First-principles data

1. rhombohedral Sc3Y2Al2N7 (space group R-3m, no. 166): PET-OMat-S (machine-learned potential) bulk modulus B 188 GPa
2. orthorhombic ZnZr3 (space group Pmmn, no. 59): MS-PBEl density of states within about 0.2 eV of the Fermi energy 0.966 states/eV per atom
3. Cs2ZrBr5I (space group I4mm), +1.6% biaxial strain in the (100) plane: DFT-HSE06 computed energy gap 3.4 eV
4. Rh7Ga (space group Fm-3m), +1.6% uniaxial strain along [001]: DFT-r2SCAN density of states within about 0.2 eV of the Fermi energy 1.017 states/eV per atom, strain energy 2.848 meV/atom, stress along the uniaxial loading direction (positive for tension) 4.089 GPa
5. trigonal AlBP2 (space group P3m1, no. 156), at 1.5 gigapascals: DFT-r2SCAN (remark: without LO-TO splitting) ω_max(Γ) 708 1/cm
6. tetragonal CuBiS2 (space group I-42d, no. 122): DFT-r2SCAN (remark: without LO-TO splitting) ω_max(Γ) 273 1/cm
7. Mg2CdZnO4 (space group I-42m), +2.4% biaxial strain in the (001) plane, other dimensions held: DFT-r2SCAN strain energy 11.70 meV/atom, average of the two in-plane principal stresses (tension taken as positive) 5.812 GPa
8. tetragonal BaMg2InGa (space group I4mm, no. 107): DFT-r2SCAN V/N 28 Å^3/atom
9. hexagonal LaAuZn (space group P-6m2, no. 187): r²SCAN+SOC density of states within about 0.2 eV of the Fermi energy 0.698 states/eV per atom
10. La2SeF2Cl2 (space group R-3m), -2.4% uniaxial strain along [1-100]: TASK computed lowest direct bandgap 3.751 eV
11. TaNO (space group C2/m), -4.5% uniaxial strain along [001]: HISS+SOC computed lowest direct bandgap 4.207 eV; vs experiment: unstrained TaNO (C2/m): smallest direct gap = 2.59 eV (powder, optical)
12. hexagonal Pd3Ni3Ge2Si (space group P-62m, no. 189): DFT-r2SCAN density of states within about 0.2 eV of the Fermi energy 0.268 states/eV per atom
13. monoclinic BaSr3Ca2O6 (space group C2/m, no. 12): DFT (LDA) (remark: doubtful: the cell and its end members may not have kept one structure) mixing energy relative to SrCaO2 and BaSrO2 in the P4/mmm structure 3.493 meV/atom
14. cubic Sc4Au4SnGe3 (space group P-43m, no. 215): DFT-HSE06 computed energy gap 0.5 eV
15. tetragonal CuInSiSe4 (space group I-4, no. 82): DFT-PBEsol formation energy -0.4 eV atom⁻¹
16. Ta8Al (space group I4/mmm), -0.5% biaxial strain in the (001) plane: EAM (force field) V/N 18 Å^3/atom
17. tetragonal BaSrMg2 (space group P4/mmm, no. 123): MS0 density of states within about 0.2 eV of the Fermi energy 0.900 states/eV per atom, Fermi-surface average of vF 4.097 10⁵ m/s
18. orthorhombic In5P3Sb2 (space group Imm2, no. 44): SOGGA11 (remark: doubtful: it includes the strain energy of another functional's geometry) formation energy -0.1 eV atom⁻¹
19. monoclinic InGaSbAs (space group Cc, no. 9): DFT-r2SCAN V/N 29 Å^3/atom
20. tetragonal CrFePt2 (space group I-4m2, no. 119): PBEsol+SOC density of states within about 0.2 eV of the Fermi energy 0.929 states/eV per atom, largest atomic spin magnetic moment 2.833 μ_B, maximum absolute local orbital moment 0.092 μ_B
21. tetragonal Zr4TiZn (space group P4/mmm, no. 123): DFT-r2SCAN lattice parameter along the a axis 3.141 angstrom, unit cell dimension c 12.60 angstrom, density 6.385 g/cm3, average nearest-neighbor distance ⟨dNN⟩ 2.982 angstrom
22. Zr2PdIrCu2In2 (space group P-4m2): DFT-r2SCAN ab-plane electron-phonon resistivity at 300 K 63.78 micro-ohm cm, phonon resistivity ρph parallel to c at T = 300 K 63.19 micro-ohm cm, electron-phonon coupling constant λ 0.661, electronic MFP λe (T = 300 K) 2.781 nm
23. paramontroseite VO2, -2% (001) biaxial strain: DFT-PBEsol frequency of the lowest Γ-point optical mode (negative values denote imaginary frequencies) 76.42 1/cm
24. hexagonal BaS (space group P63/mmc, no. 194): WC computed energy gap 1.8 eV; vs experiment: BaS (Fm-3m): band gap = 3.78 eV
25. tetragonal YPd6Al (space group P4/mmm, no. 123): MACE-MPA-0 (machine-learned potential) C44 64.06 GPa, ν_VRH 0.342, aggregate compressional wave velocity VP 4.610 km s⁻¹, S-wave velocity of the polycrystalline material 2.259 km s⁻¹, elastic-constant Debye temperature TD 296.6 K
26. rhombohedral MgTiN2 (space group R-3m, no. 166), (0001) in-plane biaxial strain of +3%, no out-of-plane cell relaxation: MGGAC computed energy gap 1.1 eV
27. orthorhombic ZnHg3Se2Te2 (space group Cmm2, no. 35): DFT-PBEsol formation energy -0.2 eV atom⁻¹
28. SnGe2SiO8 (space group P-4): DFT-r2SCAN (remark: without LO-TO splitting) ω_max(Γ) 1020 1/cm
29. orthorhombic Li2MgBr3Cl (space group Amm2, no. 38): BLYP harmonic average of the effective mass of holes over crystal directions 1.007 m0
30. orthorhombic In4AlPAs4 (space group Imm2, no. 44): r²SCAN+D4 (remark: without LO-TO splitting) ω_max(Γ) 356 1/cm
31. CsAlSbH (space group R3m): r²SCAN+D3(BJ) (remark: doubtful: it includes the strain energy of another functional's geometry) formation energy -0.5 eV atom⁻¹
32. B4N2AsP (space group Pm): r²SCAN+rVV10 density of states within about 0.2 eV of the Fermi energy 0.014 states/eV per atom